First-principles data

Crystal & Symmetry & Case & Theory & Remark & Result & experimental value \\
\hline
FePt4 & R-3m & Au substituting for Fe, 1 in 7 & r²SCAN & - & density of states within about 0.4 eV of the Fermi level 0.988 states/eV per atom; spin polarisation near the Fermi level -12.93 %; net spin moment of the cell 25.72 μB; largest spin moment on one atom 3.250 μB & - \\
Ag1 Pd5 Zn4 & #123 & - & MACE-MPA-0 (machine-learned potential) & - & lowest optical phonon at the zone centre (negative if imaginary) 49.22 cm⁻¹ & - \\
HfGa2-type TiAl₂ (001) surface & - & film thickness 12.1 Å & EAM (force field) & - & surface energy 1.09 J/m² & - \\
Hf1 O2 & #125 & - & MACE-MPA-0 (machine-learned potential) & - & volume 11.1 Å³ per atom & Hf1 O2 (P21/c): volume = 11.53 Å³/atom (diffraction) \\
Y5GaAl4 & P4/mmm & (110) surface, 10.1 Å film & HSE06 & doubtful: it includes the strain energy of another functional's geometry & surface energy 1.13 J/m² & - \\
Al1 Mg1 Ni2 & #225 & neutral Ni on the Al site, periodic cell with 32 atoms & HISS & - & density of states within about 0.4 eV of the Fermi level 0.398 states/eV per atom & - \\
MnAgAl2 & P4/mmm & (110) surface, 5.9 Å film & r²SCAN & - & mean distance to the nearest neighbour 2.702 Å; distance between the film's outermost nuclei 4.171 Å; shortest distance between two atoms 2.658 Å & - \\
Co2 La6 Pd1 (112̄0) surface & #162 & film thickness 13.9 Å & HSE12s & - & work function 2.65 eV & - \\